First-principles data

As measured, CaMg2Sb2 (P-3m1) has a volume of 28.51 Å³/atom (diffraction). At the r2SCAN level, CaMg2Sb2 in P-3m1 shows a mean atomic volume of 28 Å^3/atom.
According to r2SCAN, fully quasi-harmonic, NpS₂ in Fm3̄m, #225 has a mean linear thermal expansion coefficient at room temperature within the full quasi-harmonic approximation (r2SCAN) of 11.2 ×10⁻⁶ K⁻¹.
According to r2SCAN, from the Fermi surface, Sc₂TaN₃ in P6₃/mmc, #194 has a mean intraband plasma frequency of 1.28 eV.
According to r2SCAN, Li₂AgAu in Fm3̄m, #225 has a net magnetization of 0.0 Bohr magnetons per atom.